Crystal; Space group; System; measured; Functional; Remark; Result
Cu2AlGaTe4; Pc; 2 + 2 superlattice; -; PET-MAD-S 1.6 (machine-learned potential); -; E_form -0.40 eV atom⁻¹
Hf2Ti3Rh; R-3m; -; -; DFT (r2SCAN); -; DOS within ~0.4 eV of E_F 1.210 states/eV per atom
Mg2SnSiN4; Cm; 1 + 1 superlattice; -; PET-OMAD-S+D3(BJ) (machine-learned potential); -; E_form -0.84 eV atom⁻¹
PtZn3; I4/mmm; -; -; optB88-vdW; -; cell volume per atom 14.0 Å³/atom
tetragonal SiGeS4; I-4; superlattice with a 1 + 1 repeat; -; WC; -; bulk modulus 23 GPa
NaYbSe2; P63/mmc; -; NaYbSe2 (R-3m): band gap 1.9 eV (optical absorption); r2SCAN-L; 4f levels left out; calculated VBM–CBM gap 2.21 eV
tetragonal Fe2PtPdSiGe; P4mm; superlattice with a 2 + 2 repeat; -; PET-OMat-S (machine-learned potential); -; cell volume per atom 13.7 Å³/atom
rhombohedral Sc2TeS; R3m; -; -; DFT (r2SCAN); -; E_form -1.73 eV atom⁻¹
cubic Ba2GaNbO6; Fm-3m; -; -; hybrid DFT (HSE06); doubtful; hole effective mass m_h* harmonically averaged over directions 1.304 m0
monoclinic NaLiTi2S4; P2_1/m; superlattice with a 2 + 2 repeat; -; DFT (r2SCAN); -; DOS within ~0.4 eV of E_F 0.491 states/eV per atom
monoclinic VFe2Pt2; C2/m; -; -; PBEsol+DMFT; -; "largest paramagnetic-state d-shell local moment at long times 1.677 Bohr magnetons; largest instantaneous d-electron local moment 2.351 Bohr magnetons; quasiparticle mass enhancement 2.867"
SnHgSe2; -; atomically thin sheet, parallel-stacked bilayer, Se on top of Se; -; HISS; -; calculated minimum direct band gap 0.292 eV
cubic Ti6SnPb; Pm-3; superlattice with a 1 + 1 repeat; -; MACE-MPA-0 (machine-learned potential); -; bulk modulus 110 GPa
scheelite-type calcium selenate; -; -; -; hybrid DFT (HSE06); -; electron effective mass 0.51 m0
orthorhombic NiPtGe4; P2_12_12; superlattice with a 2 + 2 repeat; -; DFT (PBEsol); -; cell volume per atom 16.3 Å³/atom
Mg2Ga2S5; -; atomically thin sheet, bilayer, parallel stacking, S above subsurface S; -; HISS; -; calculated minimum direct band gap 2.983 eV
rhombohedral ScSbIn2O6; R3; superlattice with a 1 + 1 repeat; -; DFT (r2SCAN); -; "mass density 6.241 g/cm3; average nearest-neighbor distance 2.149 Å; cell parameter a 5.604 Å; lattice parameter c 14.45 Å; average nearest-neighbor distance around Sb (CN = 3) 2.281 Å; average nearest-neighbor distance around Sc (CN = 3) 2.155 Å"
orthorhombic Pd2NiPtSi2; Pmm2; superlattice with a 3 + 3 repeat; -; MACE-MPA-0 (machine-learned potential); -; cell volume per atom 14.1 Å³/atom
monoclinic SrNiPtGe; P2/m; superlattice with a 1 + 1 repeat; -; SOGGA; -; DOS within ~0.4 eV of E_F 0.525 states/eV per atom
tetragonal Rh6CoNi; P4/mmm; superlattice with a 1 + 1 repeat; -; DFT (PBEsol); -; cell volume per atom 12.9 Å³/atom
TiCo2P2; P-3m1; -; -; SevenNet-l3i5 (machine-learned potential); -; bulk modulus 187 GPa
orthorhombic CoNiCuSn; Amm2; superlattice with a 1 + 1 repeat; -; DFT-LDA; doubtful: it includes the strain energy of another functional's geometry; E_form -0.06 eV atom⁻¹
orthorhombic CsRbCd2SbBi; Pma2; superlattice with a 2 + 2 repeat; -; PET-OMat-S (machine-learned potential); -; E_form -0.36 eV atom⁻¹
monoclinic Co2CuPtNi2Si6; Pm; superlattice with a 1 + 1 repeat; -; PET-OMat-S (machine-learned potential); -; cell volume per atom 13.5 Å³/atom